Simulation summary

Task: estimate the PET-OMat-S+D3(BJ) (machine-learned potential) result for monoclinic Sn2S3Se [P21/m].
Answer: volume 24 Å3/atom

Task: estimate the revPBE result for monoclinic AuInSn3 [Cc] (-0.5% biaxial strain in the (100) plane).
Answer: volume 27 Å3/atom

Q: What does AM05 give for rhombohedral Sn5Ge4Si [R3m]?
A: The volume is 29 Å3/atom.

Task: estimate the DFT (PBE) result for rhombohedral CdSnSbBi [R3m].
Answer: volume 31 Å3/atom

Q: What does PET-MAD-S 1.6 (machine-learned potential) give for monoclinic Ag5Ti2F13 [C2/m] (+1.5% biaxial strain in the (001) plane)?
A: The volume is 14 Å3/atom.

Q: What does DFT (PBEsol) give for orthorhombic BaMnSTe [Pmm2]?
A: The volume is 28 Å3/atom.

Q: What does DFT (PBE) give for tetragonal CaSnZr2S6 [P4/mmm]?
A: The volume is 25 Å3/atom.

When unstrained LaZn5 (P6/mmm) is measured, the volume is 18.36 Å³/atom (296 K, diffraction).
Q: What does SevenNet-0 (machine-learned potential) give for hexagonal LaZn5 [P6/mmm] (-2.4% biaxial strain in the (0001) plane)?
A: The volume is 18 Å3/atom.

Task: estimate the DFT (PBEsol) result for hexagonal Nb4C3Hf [P63/mmc].
Answer: volume 13 Å3/atom

Q: What does PET-OMAD-S (machine-learned potential) give for Ta3Mo4 [C2/m]?
A: The volume is 16 Å3/atom.

Q: What does PET-MAD-S 1.6 (machine-learned potential) give for cubic Mg3CdF8 [Pm-3m]?
A: The volume is 11 Å3/atom.

Q: What does DFT (PBEsol) give for Pb2SnS2Se [Imm2] (+3% biaxial strain in the (001) plane)?
A: The volume is 27 Å3/atom.